First-principles data

Task: estimate the optB88-vdW result for Pt2S2SeTe in No. 156 (remark: doubtful: it includes the strain energy of another functional's geometry).
Answer: formation energy per atom -0.35 eV per atom

Task: estimate the DFT (PBE) result for the (100) surface of CoNiB2 in P21/m (11.1 Å film).
Answer: workfunction 4.90 eV

Task: estimate the DFT (PBEsol) result for a TiTa2(0001) slab in No. 164 (11.3-Å-thick slab).
Answer: surface energy γ 2.90 J/m²

Task: estimate the PBE+D3(BJ) result for a 2D sheet of InGaO2 in No. 156 (2-layer stack).
Answer: mean nearest-neighbour (NN) spacing 1.984 Å, z_max − z_min of the atomic positions 11.15 Å and mean interlayer spacing ⟨d⟩ 7.299 Å

Task: estimate the PET-OMat-S (machine-learned potential) result for an In3Ga2P2As3(11-20) slab in No. 160 (6.2-Å-thick slab).
Answer: surface energy γ 0.52 J/m²

Q: What does TPSS give for a 2D sheet of Al3BN4 (remark: doubtful: the cell and its end members may not have kept one structure)?
A: The mixing enthalpy ΔH_mix with respect to BN and AlN in the same 2D structure is 195.3 meV per atom.

Task: estimate the HSE03 result for a neutral bismuth-on-scandium antisite in a sheet of ScGeBiTe4 (simulation box of 28 atoms) (remark: doubtful).
Answer: ionization potential (IP) 5.96 eV

Q: What does HSE03 give for BeZn3S3Se in No. 156?
A: The computed electronic band gap is 2.98 eV.

Q: What does r2SCAN meta-GGA give for W2CSi in No. 194?
A: The density of states N(E) averaged over approximately E_F ± 0.4 eV is 0.487 states/eV per atom.

Task: estimate the BLYP result for TiVO4 in No. 65 (remark: doubtful: it includes the strain energy of another functional's geometry).
Answer: formation energy per atom -2.86 eV per atom

Q: What does DFT (PBEsol) give for the (10-10) surface of In2AlP3 in P-3m1 (13.0 Å film)?
A: The mean nearest-neighbour (NN) spacing is 2.521 Å, the geometric slab thickness excluding atomic radii is 13.10 Å and the minimum distance between any two atoms is 2.323 Å.

Experiment gives SiO2 (amorphous) an electron affinity of 0.9 eV (300 K, approximate).
Q: What does DFT (PBE) give for the (001) facet of stishovite (SiO2) in No. 136 (9.4-Å-thick slab)?
A: The electron affinity is 4.13 eV.

Task: estimate the SCAN result for MoWV2O8 in No. 1.
Answer: computed electronic band gap 0.00 eV

Task: estimate the DFT (PBEsol) result for a LiTaO3(010) slab in No. 63 (11.3-Å-thick slab).
Answer: mean nearest-neighbour (NN) spacing 1.875 Å, geometric slab thickness excluding atomic radii 9.777 Å and minimum distance between any two atoms 1.784 Å

Q: What does LAK give for P substituting for As in a sheet of WAsBr (under +2% of biaxial strain in its plane, 1 in 12) (remark: doubtful)?
A: The electron affinity is 5.01 eV.

Task: estimate the DFT (PBE) result for an arsenic-for-sulfur substitution in PbCdSTe in No. 160 (with 25% arsenic).
Answer: unit cell dimension a 4.265 Å, lattice parameter c 21.16 Å, average distance from the dopant site to its 6 nearest neighbors 2.925 Å and volumetric strain based on volume per atom 0.392 %

Task: estimate the PBEsol+D3(BJ) result for NaLi3H4 in No. 221.
Answer: G_VRH 38.69 GPa, Hill-averaged Young's modulus 85.59 GPa and mixing energy relative to LiH and NaH in the Fm-3m structure 64.12 meV per atom

Measurements on Li2CO3 (C2/c) find a volume of 9.74 Å³/atom (diffraction).
Q: What does DFT (PBE) give for Li2CO3 in No. 12?
A: The V/N is 9.1 Å^3/atom.

Task: estimate the r2SCAN meta-GGA result for a Ti2Ni2GeSi(010) slab in No. 11 (3.7-Å-thick slab).
Answer: density of states N(E) averaged over approximately E_F ± 0.2 eV 0.751 states/eV per atom

Task: estimate the DFT-LDA result for the (11-20) surface of wurtzite AlP in P63mc (17.4 Å film).
Answer: ionization potential (IP) 5.83 eV

Q: What does DFT (PBE) give for a PbSn4Te5(110) slab in No. 139 (9.7-Å-thick slab)?
A: The electron affinity is 3.85 eV.

Task: estimate the DFT (PBEsol) result for a nitrogen-for-carbon substitution (next to 4 Ta and 2 Zr) in ZrTa4C5 in No. 87 (substitution level 1/15).
Answer: unit cell dimension a 7.087 Å, lattice parameter c 4.473 Å, average distance from the dopant site to its 6 nearest neighbors 2.276 Å and volumetric strain based on volume per atom -0.249 %

Task: estimate the DFT (PBE) result for a nickel-for-copper substitution in chalcopyrite CuAlS2 (substitution level 1/8).
Answer: substitution energy 0.73 eV

Q: What does DFT (PBE) give for a neutral vacant indium site (next to 2 As and 2 P) in In3P2As in No. 8 (simulation box of 30 atoms)?
A: The average outward movement of the atoms coordinating the defect site is -0.249 Å and the largest displacement of a host atom is 0.393 Å.

Experiment gives Ti (P63/mmc) a mean surface energy of 1.7 J/m².
Task: estimate the DFT (PBEsol) result for the (001) surface of Ti in Fm-3m (12.3 Å film).
Answer: surface energy γ 1.80 J/m²

Q: What does DFT (PBEsol) give for the neutral magnesium self-interstitial in Mg2STe in No. 156 (simulation box of 32 atoms)?
A: The computed width of the largest electronic gap close to E_F is 1.263 eV and the computed HOMO-LUMO energy gap ΔE_HL is 0.000 eV.

Task: estimate the MACE-MPA-0 (machine-learned potential) result for a neutral copper interstitial in Mg3Sb2 in No. 164 (supercell of 30 atoms, under antimony-rich conditions).
Answer: E_f 0.59 eV

Task: estimate the r2SCAN meta-GGA result for a neutral arsenic-on-gallium antisite (site 2 of 2) in Ga2Al3As5 in No. 8 (30-atom supercell, elemental reference states).
Answer: E_f 2.39 eV

Q: What does DFT-LDA give for a Ti4O5(100) slab in No. 87 (13.3-Å-thick slab) (remark: doubtful: it includes the strain energy of another functional's geometry)?
A: The surface energy γ is 1.89 J/m².

Task: estimate the r2SCAN meta-GGA result for HfZr7N8 in No. 12.
Answer: density of states N(E) averaged over approximately E_F ± 0.4 eV 0.314 states/eV per atom

In experiments on AgAl (R-3m), a = 2.975, c = 26.884 Å (diffraction).
Q: What does DFT (PBE) give for AgAl in No. 166?
A: The unit cell dimension a is 2.959 Å, the lattice parameter c is 26.96 Å, the density is 6.571 g/cm³, the mean nearest-neighbour (NN) spacing is 2.759 Å and the minimum distance between any two atoms is 2.759 Å.

Task: estimate the DFT (PBEsol) result for L10 PdPt in No. 123 (remark: doubtful).
Answer: density of states N(E) averaged over approximately E_F ± 0.4 eV 1.524 states/eV per atom